compound  space group  measured  method  volume [Å³/atom]
cubic Na2ReCl6  Fm-3m, #225  -  r2SCAN+rVV10  24
monoclinic LaCu2SbS4  P2_1, #4  -  PBE  22
monoclinic GdCuAs2  P2_1/m, #11  -  r2SCAN  19
Na3Co2Fe2O8  P2/m  -  r2SCAN+U  11
rhombohedral Cs2Pd3Pb4  R-3m, #166  -  r2SCAN  35
hexagonal MnNiIr2  P-6m2, #187  -  r2SCAN  13
monoclinic Pb2Cl3F  C2, #5  -  HSE06  28
tetragonal Tl2TeBr6  P4/mnc, #128  volume 33.10 Å³/atom (diffraction)  r2SCAN+rVV10  32
MoSi2-type Au2Al  -  -  r2SCAN  16
hexagonal Ti2SF  P-6m2, #187  -  PBE  16
tetragonal TmAgH  P4/mmm, #123  -  r2SCAN  15
tetragonal ZrOs2Si2  P4/nmm, #129  -  r2SCAN  16